Computed values

We ran DFT-LDA on tetragonal Cu3S4Sn and found that its mean atomic volume is 18.2 Å³/atom.
We ran r2SCAN meta-GGA on CMgZn (F-43m) and found that its mean atomic volume is 12.1 Å³/atom.
We ran r2SCAN+rVV10 on BCsF4 (I41/amd) and found that its mean atomic volume is 16.4 Å³/atom. As measured, BCsF4 (Pnma) has a volume of 18.12 Å³/atom (diffraction).
When Hf5C4S (P63/mmc) is calculated with DFT (PBE), the mean atomic volume is 13.6 Å³/atom.
When GdIrSn (P-62m) is calculated with r2SCAN+rVV10, the mean atomic volume is 21.2 Å³/atom.
When As2NbSc (P63/mmc) (no spin) is calculated with r2SCAN meta-GGA, the mean atomic volume is 18.9 Å³/atom.
When Ge4Te3Se (R3m) is calculated with r2SCAN+rVV10, the mean atomic volume is 26.4 Å³/atom.
We ran r2SCAN meta-GGA on CMnN2 (Fdd2) and found that its mean atomic volume is 14.2 Å³/atom.